DFT results

We ran SCAN on ordered Cd0.5Zn0.5O (P3m1) and found that its atomic volume is 13.9 Å3/atom.
We ran DFT-PBEsol on Co3MgO4 (P3m1) (remark: not the ground state) and found that its largest single-site spin moment (m_max) is 2.314 μ_B.
We ran r2SCAN+rVV10 on TiTaRu2 (P2/m) and found that its mean density of states in a window of roughly ±0.2 eV centred on E_F is 0.747 states/eV per atom and its Fermi velocity averaged over the Fermi surface is 5.231 10⁵ m/s.
We ran PET-OMat-S (machine-learned potential) on Al2CoCu (I4/mmm) and found that its single-crystal elastic constant C44 is 108.6 GPa, its ν_H is 0.300, its longitudinal wave velocity of the polycrystalline aggregate is 6.278 km/s, its shear sound speed (polycrystalline) is 3.358 km/s and its Debye temperature (elastic) is 482.5 K.
As measured, unstrained TiN (NaCl type, Fm-3m) has a Young's modulus of 390 GPa. As measured, unstrained TiN (cubic, Fm-3m) has a shear modulus of 192 GPa. We ran DFT (r2SCAN) on TiN (titanium mononitride) (Fm-3m) (in the ZrN lattice) and found that its mean density of states in a window of roughly ±0.2 eV centred on E_F is 0.597 states/eV per atom, its Fermi velocity averaged over the Fermi surface is 5.394 10⁵ m/s, its G_H is 83.33 GPa, its E_Hill is 189.8 GPa, its single-crystal elastic constant C11 is 143.3 GPa and its single-crystal elastic constant C12 is 59.67 GPa.
We ran SevenNet-0 (machine-learned potential) on Al2PSb (F-43m) and found that its ΔH_f is -0.34 eV per atom.
When ordered Mg0.75Zn0.25Te0.875Se0.125 (Imm2) (-1.5% (001) biaxial strain) is calculated with DFT (LDA), the hole effective mass (harmonic mean over directions) is 0.268 m_0.
When EuSrNb4O12 (Amm2) is calculated with PBE+U, the magnetization M is 0.39 μ_B/atom.
When a 2D form of ordered Sn0.5Ge0.5Sb2Te4 (under an in-plane biaxial strain of +2%) is calculated with DFT-PBEsol (remark: doubtful: the gap is so narrow that the bands may be inverted), the hole effective mass (harmonic mean over directions) is 0.390 m_0.
When Hf3N7Ti4 (Immm) is calculated with DFT (LDA), the mean density of states in a window of roughly ±0.4 eV centred on E_F is 0.388 states/eV per atom.
When FeO6SbSc2 (Cm) is calculated with DFT (LDA) (remark: doubtful: it includes the strain energy of another functional's geometry), the ΔH_f is -2.50 eV per atom.
We ran DFT-PBEsol on Ge6SiSn5 (P3m1) (+2% (11-20) biaxial strain) and found that its mean biaxial stress (tension positive) is 2.140 GPa.
When AlMo3Nb3Pt (Pmm2) ([100] axis strained uniaxially by -2%) is calculated with DFT-PBEsol, the mean density of states in a window of roughly ±0.2 eV centred on E_F is 1.125 states/eV per atom, the E_strained − E_unstrained is 7.909 meV per atom and the uniaxial stress (+ tensile, − compressive) is -7.828 GPa.
When FePt (P4/mmm) at ambient pressure is measured, the volume is 13.80 Å³/atom (diffraction). When fct iron platinum (external pressure of 10 GPa) is calculated with MEAM (force field), the atomic volume is 12.8 Å3/atom.
We ran DFT-PBEsol on AuMn2Zn (P4/mmm) ([110] axis strained uniaxially by -1%) and found that its atomic volume is 14.2 Å3/atom.
We ran SevenNet-0 (machine-learned potential) on ordered Hf0.25Zr0.75O2 (P-4m2) ((001)-plane biaxial strain: -2.4%, cell clamped out of plane) and found that its E_strained − E_unstrained is 22.61 meV per atom and its mean biaxial stress (tension positive) is -13.32 GPa.
When BiGaNi6 (Pmm2) is calculated with PET-OMat-S (machine-learned potential), the lowest optical phonon frequency at Γ (imaginary shown as negative) is 91.17 cm^-1.
When Li2TiF6 (P42/mnm) is measured, the volume is 10.64 Å³/atom (diffraction). When trirutile-type lithium hexafluorotitanate is calculated with DFT-PBEsol, the atomic volume is 10.7 Å3/atom.
We ran DFT-PBE on Ca2FeLaO6 (R-3) and found that its largest single-site spin moment (m_max) is 2.332 μ_B.
When rock-salt YTe (Fm-3m) is calculated with DFT (LDA), the mean density of states in a window of roughly ±0.2 eV centred on E_F is 0.515 states/eV per atom and the Fermi velocity averaged over the Fermi surface is 8.609 10⁵ m/s.
When YMoFe11 (alloy, I4/mmm) is measured, the ordered moment is 2.4 μB (for Fe, 6 K, neutron powder diffraction). When YMoFe11 (Imm2) is calculated with DFT-PBE, the largest single-site spin moment (m_max) is 2.450 μ_B.
We ran DFT-PBE on Al3CoNi2 (P4/mmm) and found that its atomic volume is 11.9 Å3/atom.
We ran DFT-PBE on ordered Ge0.5Si0.5S2 (I-4) ([001] axis strained uniaxially by +1.5%) and found that its atomic volume is 24.2 Å3/atom.
When AlW3 (Fm-3m) is calculated with DFT (LDA) (remark: doubtful), the Fermi velocity averaged over the Fermi surface is 4.752 10⁵ m/s.